- Al8Si [I4/mmm], (101) surface, 14.4 Å film: hybrid DFT (HSE06) electron work function 4.18 eV
- CrV [Cmmm]: hybrid DFT (HSE06) theoretical band gap E_g 0.00 eV
- Cd3Hg2Zn3S8 [P3m1], neutral S vacancy (site 6 of 8), 48-atom cell, from the pure elements: WC (remark: doubtful: it includes the strain energy of another functional's geometry) E_f 3.89 eV
- Cd2HgTe3 [P3m1], neutral Hg vacancy (site 1 of 2), 36-atom cell: hybrid DFT (HSE06) (remark: doubtful: the k-mesh, or the interpolation on it, may be too coarse) theoretical largest eigenvalue gap in the neighborhood of the Fermi level 0.672 eV
- Ba2UMnS2O4 [I4/mmm]: SOGGA cell volume per atom 18.3 A^3/atom
- In2PtSc [I4/mmm]: DFT (PBEsol) Hill-averaged shear modulus G_H 26.85 GPa, Young's modulus (Voigt–Reuss–Hill average) 72.88 GPa, second-order elastic constant C11 121.9 GPa, second-order elastic constant C12 50.31 GPa, second-order elastic constant C13 77.46 GPa, second-order elastic constant C33 117.6 GPa
- AlFeLa2O6 [I4/m], (100) slab, thickness t = 10.8 Å: DFT (PBEsol) (remark: not the ground state) electron affinity 4.53 eV
- In2AgAu2 [Pmmn]: DFT (r2SCAN) density of states N(E) averaged over approximately E_F ± 0.2 eV 0.316 states/eV per atom
- fluorite-type nickel disilicide, substitutional vanadium on the Si site, x_V = 3.85%: DFT (r2SCAN) density of states N(E) averaged over approximately E_F ± 0.4 eV 0.285 states/eV per atom, degree of spin polarisation around E_F 18.40 %, total magnetization of the cell 2.846 μ_B, maximum site-projected spin moment 1.915 μ_B
- Sn3InPt2Sr2 [Cm]: PET-MAD-S 1.6 (machine-learned potential) cell volume per atom 25.1 A^3/atom
- InMgCa [P4/nmm], substitutional Sn on the Mg site, substitution level 1/16: DFT (LDA) density of states N(E) averaged over approximately E_F ± 0.4 eV 0.499 states/eV per atom
- PbSn3Te4 [Cmmm]: DFT (r2SCAN) formation enthalpy -0.32 eV per atom
- K2CuNbS4 [Fddd], Pb substituting for Cu, 1 in 4: DFT (PBEsol) theoretical largest eigenvalue gap in the neighborhood of the Fermi level 1.180 eV, theoretical HOMO-LUMO energy gap ΔE_HL 0.225 eV
- CsNaSb [I4/mmm], (100) surface, 8.2 Å film: DFT (r2SCAN) specific surface energy 0.36 J/m²
- Ir3Ni5Si8 [Cm], neutral Ir vacancy (6-fold site), 32-atom cell, from the pure elements: PET-OMat-S (machine-learned potential) E_f 2.41 eV
- AlMnSi [P4/nmm], (001) slab, thickness t = 22.8 Å: DFT (r2SCAN) net magnetic moment μ 0.74 Bohr magnetons per atom
- Cr2Mo [P63/mmc], neutral C interstitial defect, 36-atom supercell: DFT (LDA) density of states N(E) averaged over approximately E_F ± 0.4 eV 1.212 states/eV per atom
- GaCo2Nb [Fm-3m]: DFT (r2SCAN) density of states N(E) averaged over approximately E_F ± 0.2 eV 0.208 states/eV per atom, average Fermi velocity 4.620 10⁵ m/s, degree of spin polarisation around E_F 98.40 %, maximum site-projected spin moment 1.168 μ_B
- AlFe3V2, (101)-oriented film, parent-cubic {310} orientation, thickness of about 11 Å, with replacement of the outermost iron by cobalt: DFT (r2SCAN) (remark: doubtful) density of states N(E) averaged over approximately E_F ± 0.2 eV 0.647 states/eV per atom, degree of spin polarisation around E_F 18.72 %, maximum site-projected spin moment 2.692 μ_B
- ordered Hf0.5Zr0.5B2 [P6/mmm], (11-20) slab, thickness t = 9.4 Å: r2SCAN+SOC density of states N(E) averaged over approximately E_F ± 0.2 eV 0.410 states/eV per atom
- ordered PbS0.5Se0.5 [I41/amd], (101) slab, thickness t = 10.7 Å: HSEsol theoretical minimum direct band gap 1.534 eV [measured: bulk PbS0.5Se0.5 (alloy, Fm-3m): band gap = 0.33 eV (300 K)]
- Mg2Y4MnCrB2 [I4/mmm]: AM05+SOC density of states N(E) averaged over approximately E_F ± 0.4 eV 0.802 states/eV per atom, maximum site-projected spin moment 2.859 μ_B, maximum absolute m_orb over all atomic sites 0.025 μ_B
- PdNa2Se2 [Cmc21]: DFT (PBEsol) cell parameter a 3.694 angstrom, lattice parameter b 10.69 angstrom, unit-cell edge length c 11.24 angstrom, crystallographic density D_x 4.644 g cm⁻³, nearest-neighbor distance averaged over all atoms 2.660 angstrom, minimum interatomic distance 2.463 angstrom
- Ni5Pt6Mo [Cmmm], substitutional Cu on the Pt site (next to 2 Mo, 6 Ni and 4 Pt), substitution level 1/18: DFT (r2SCAN) (remark: doubtful) total magnetization of the cell 11.55 μ_B
- Zr2HfCo6Si6 [I4/mmm], substitutional Ni on the Co site (site 2 of 2), x_Ni = 8.33%: DFT (r2SCAN) cell parameter a 3.714 angstrom, unit-cell edge length c 28.80 angstrom, ⟨d_NN⟩ (dopant site, 4-fold coordination) 2.243 angstrom, per-atom volume change ΔV/V_0 0.246 %
- Rh2BaF12 [P-1], neutral F vacancy (site 5 of 6), 30-site supercell, all Δμ = 0 relative to the elemental phases: SevenNet-0+D3(BJ) (machine-learned potential) E_f 1.75 eV
- Al5Ga [P-6m2], substitutional Cu on the Ga site, substitution level 1/4: DFT (r2SCAN) (remark: doubtful) density of states N(E) averaged over approximately E_F ± 0.4 eV 0.334 states/eV per atom
- IrRu5Nb4 [P-1], neutral Nb vacancy (12-fold site), 30-atom supercell: DFT (r2SCAN) density of states N(E) averaged over approximately E_F ± 0.4 eV 0.674 states/eV per atom
- Cu2Al, (001) film, about 8 Å thick ({0001} on the underlying hexagonal axes), with Sn for the outermost Al: DFT (r2SCAN) electron work function 4.27 eV
- TaNb2CrN2 [P4/nmm], (100) surface, 6.1 Å film: DFT (r2SCAN) electron work function 3.72 eV
- TaTi4C5 [I4/m]: r2SCAN+SOC (remark: doubtful: it includes the strain energy of another functional's geometry) formation enthalpy -1.04 eV per atom
- W8Nb2Ta [C2/m], (100) slab, thickness t = 7.8 Å: HSEsol theoretical band gap E_g 0.00 eV